Simulation summary

NaCl-type AlAs by PET-MAD-S 1.6 (machine-learned potential) => V/N 18.3 Å3/atom [experimental value: AlAs (F-43m): volume 22.67 Å³/atom (diffraction)]
Co-Ru compound CoRu [R-3m] by PBEsol (remark: not the ground state) => V/N 11.8 Å3/atom
P2S3Ti3 [P-62m], (0001) biaxial strain, ε = -1.5% by PET-MAD-S 1.6 (machine-learned potential) => V/N 16.6 Å3/atom
InSe [I4/mcm] by r2SCAN => V/N 28.3 Å3/atom
BiFO [Fddd] by PBEsol => V/N 15.4 Å3/atom [experimental value: BiFO (P4/nmm): volume 14.57 Å³/atom (diffraction)]
Al3NPSb [P3m1], +3% [11-20] uniaxial strain by MACE-MPA-0 (machine-learned potential) => V/N 19.4 Å3/atom
Mn [Im-3m], under an applied pressure of 9 GPa by PBEsol => V/N 10.2 Å3/atom [experimental value: Mn (I-43m) at ambient pressure: volume 12.20 Å³/atom (diffraction)]
Zr2Ni [I4/mcm], at 4.5 GPa by PW91 => V/N 17.8 Å3/atom [experimental value: Zr2Ni (I4/mcm) at ambient pressure: volume 18.32 Å³/atom (diffraction)]
heazlewoodite (Ni3S2) by MS2 => V/N 13.0 Å3/atom [experimental value: volume 13.60 Å³/atom (diffraction)]
Cu-Au compound Cu3Au5 [I4/mmm], -2.4% [110] uniaxial strain by r2SCAN => V/N 15.6 Å3/atom
Co-Cu compound CoCu [Cmmm] by EAM (force field) => V/N 11.7 Å3/atom
manganese sulfide MnS2 [Pnnm], +0.75% [100] uniaxial strain by SevenNet-l3i5 (machine-learned potential) => V/N 14.2 Å3/atom [experimental value: unstrained MnS2 (Pa-3): volume 18.76 Å³/atom (diffraction)]